{"compound": "Cl1 Fe2 N1", "space_group": "P3m1", "method": "DFT (PBEsol)", "net spin moment [Bohr magnetons per atom]": 1.08}
{"compound": "SrCaMn2Bi4", "space_group": "P4mm", "system": "-2.4% uniaxial strain along [100]", "method": "DFT (PBEsol)", "remark": "not the ground state", "net spin moment [Bohr magnetons per atom]": 0.97}
{"compound": "L10 NiPt", "method": "WC", "net spin moment [Bohr magnetons per atom]": 0.54, "experiment": "Ni0.5Pt0.5 (alloy, Fm-3m): saturation moment per atom 0.22 μB (average moment per atom)"}
{"compound": "Bi1 La1 O6 Ru1 Sc1", "space_group": "R3", "method": "DFT (PBEsol)", "net spin moment [Bohr magnetons per atom]": 0.10}
{"compound": "Co1 Fe1", "space_group": "Pm3̄m", "method": "AM05", "net spin moment [Bohr magnetons per atom]": 2.25, "experiment": "saturation moment per atom 2.4 μB (nearly complete atomic order)"}
{"compound": "Ge1 Mo1 Te3", "system": "ultrathin sheet", "method": "DFT (PBEsol)", "remark": "not the ground state", "net spin moment [Bohr magnetons per atom]": 0.48}
{"compound": "W2MnFe", "space_group": "P4/mmm", "system": "on the lattice of V2MnFe", "method": "DFT (PBE)", "net spin moment [Bohr magnetons per atom]": 0.45}
{"compound": "O6 Ru1 Sr2 Zr1", "space_group": "P4/mmm", "method": "PW91", "remark": "not the ground state", "net spin moment [Bohr magnetons per atom]": 0.15}
{"compound": "Fe3 Mo1 O12 Sr4", "space_group": "P4/mmm", "method": "DFT (PBEsol)", "net spin moment [Bohr magnetons per atom]": 0.50}
{"compound": "Cr2 La1 O8 Sr3", "space_group": "Amm2", "method": "PBE+U", "net spin moment [Bohr magnetons per atom]": 0.07}
{"compound": "VNbS4", "space_group": "P-6m2", "system": "-2.4% biaxial strain in the (0001) plane", "method": "vdW-DF-cx", "net spin moment [Bohr magnetons per atom]": 0.15}
{"compound": "Co1 O4 Si1 Zn1", "space_group": "Imma", "system": "-1% (100) biaxial strain", "method": "DFT (PBEsol)", "net spin moment [Bohr magnetons per atom]": 0.00}
{"compound": "Ni3 Ti1 V2", "space_group": "P3̄", "method": "DFT (PBE)", "net spin moment [Bohr magnetons per atom]": 0.00}
{"compound": "Br2 Mn1 O2 Ti1", "space_group": "Pmm2", "system": "uniaxial [100] strain of -1%", "method": "DFT-LDA", "net spin moment [Bohr magnetons per atom]": 0.83}
{"compound": "Co3 Cu5", "space_group": "P2/m", "method": "revTPSS", "net spin moment [Bohr magnetons per atom]": 0.63}
{"compound": "C1 Mo3 Ni2", "space_group": "P4₁32", "method": "DFT (PBE)", "net spin moment [Bohr magnetons per atom]": 0.00}
{"compound": "Mn3 Pt2 Si1", "space_group": "I4̄2d", "method": "DFT (PBE)", "net spin moment [Bohr magnetons per atom]": 0.00}
{"compound": "Al5 Co2 Cu3", "space_group": "P4/mmm", "method": "r2SCAN meta-GGA", "net spin moment [Bohr magnetons per atom]": 0.11}
{"compound": "Ru3 Si3 Ta2 V1", "space_group": "Amm2", "system": "cell parameters taken from Zr₂VRu₃Si₃", "method": "DFT (PBEsol)", "net spin moment [Bohr magnetons per atom]": 0.14}
{"compound": "Fe1 Pd1", "space_group": "Pm3̄m", "system": "cell parameters taken from CoFe", "method": "DFT (PBE)", "net spin moment [Bohr magnetons per atom]": 1.60, "experiment": "unstrained Fe0.5Pd0.5 (alloy, Fm-3m): saturation moment per atom 1.586 μB"}
{"compound": "HfNb2TiO8", "space_group": "Cmm2", "system": "+3% biaxial strain in the (010) plane", "method": "LAK", "net spin moment [Bohr magnetons per atom]": 0.17}
{"compound": "B2 C5 Fe2 Zr5", "space_group": "Cmmm", "method": "DFT (PBE)", "net spin moment [Bohr magnetons per atom]": 0.00}
{"compound": "Ga2 Mn1 Ni3 W2", "space_group": "Pn3̄m", "method": "DFT (PBE)", "net spin moment [Bohr magnetons per atom]": 0.00}
{"compound": "C2 Mn1 O6", "space_group": "P2₁/c", "system": "-2.4% (001) biaxial strain", "method": "PBE+D3(BJ)", "net spin moment [Bohr magnetons per atom]": 0.33}